Computed values

monoclinic ZrSe3 (P21/m), T = 300 K
functional: r2SCAN+rVV10
lattice heat conductivity: 4.4 W/(m·K)
phonon thermal conductivity of the isotopically pure crystal: 4.4 W/(m·K)
lattice contribution to the thermal conductivity with 100 nm grains: 2.9 W/(m·K)
phonon thermal diffusivity Dph: 2.7 mm²/s
constant-volume volumetric heat capacity ρc_v: 1.63 MJ/(m³ K)
heat-capacity-weighted phonon–phonon linewidth in per cent of frequency: 2.2
experiment: thermal conductivity 5.4 W/(m K) (polycrystal, 82% dense, 300 K, PPMS)

3R-MoSeS (R3m)
functional: r2SCAN+rVV10 and r2SCAN
maximum squared thickness-shear coupling factor: 3.5 %
largest thin-film piezoelectric coefficient e31,f: 0.65 C/m2
highest piezoelectric harvester figure of merit: 3.0 GPa

rhombohedral MgO (R-3m), T = 300 K
functional: r2SCAN
lattice heat conductivity: 21 W/(m·K)
phonon thermal conductivity of the isotopically pure crystal: 22 W/(m·K)
lattice contribution to the thermal conductivity with 100 nm grains: 16 W/(m·K)
phonon thermal diffusivity Dph: 6.3 mm²/s
constant-volume volumetric heat capacity ρc_v: 3.28 MJ/(m³ K)
heat-capacity-weighted phonon–phonon linewidth in per cent of frequency: 1.1
experiment: MgO (magnesia, Fm-3m): thermal conductivity 37 W/(m K) (298 K)

Cr4SiSe8 (F-43m), at 600 K
functional: r2SCAN
lattice heat conductivity: 3.7 W/(m·K)
phonon thermal conductivity of the isotopically pure crystal: 3.7 W/(m·K)
lattice contribution to the thermal conductivity with 100 nm grains: 2.2 W/(m·K)
phonon thermal diffusivity Dph: 2.0 mm²/s
constant-volume volumetric heat capacity ρc_v: 1.87 MJ/(m³ K)
heat-capacity-weighted phonon–phonon linewidth in per cent of frequency: 2.0

trigonal BaFeTeO6 (P312)
functional: r2SCAN+U
remark: Force constants that were fitted to randomly displaced supercells do give a clearly imaginary mode, which these waves may have missed
maximum phonon wavenumber: 715 cm-1
highest LO phonon frequency at Γ: 714 cm-1
phonon band center: 357 cm-1
Debye temperature from the mean phonon frequency: 685 K
largest gap in the phonon spectrum: 17 cm-1
vibrational zero-point energy: 66.4 meV atom⁻¹

BaLaAgTe2Se (Cmcm)
functional: r2SCAN+rVV10
u_rms(Ag) along a at 298 K: 0.140 angstrom
square root of the b-axis mean-square displacement of Ag at 298 K: 0.132 angstrom
square root of the c-axis mean-square displacement (MSD) of Ag at 298 K: 0.120 angstrom
u_rms(Ba) along a at 298 K: 0.101 angstrom
square root of the b-axis mean-square displacement of Ba at 298 K: 0.112 angstrom
square root of the c-axis mean-square displacement (MSD) of Ba at 298 K: 0.123 angstrom

orthorhombic CuCoSnS4 (Imma), T = 600 K
functional: r2SCAN
third-order anharmonic force in classically sampled thermal configurations as a percent of the harmonic force: 22
four-phonon share of heat-carrying phonon scattering in per cent: 12
percentage of κ_lat carried by phonon coherences: 7

tetragonal KAgSe (P4/nmm), conduction-band electrons
functional: r2SCAN+SOC
remark: The undoped crystal's own electrons and holes change the coefficient by 10 μV/K or more up to 10¹⁸ per cm³ at 900 K, and the second set's often at heavier doping and lower temperature too. Those values hang on the gap, and on giving electrons and holes the same relaxation time. r2SCAN usually makes a gap too narrow. HSE06 gives these bands a gap of 1.34 eV
Seebeck coefficient S at T = 300 K and doping concentration 1e+18 cm⁻³: -285 uV/K
Seebeck coefficient S at T = 300 K and doping concentration 1e+19 cm⁻³: -116 uV/K
Seebeck coefficient S at T = 300 K and doping concentration 1e+20 cm⁻³: -32 uV/K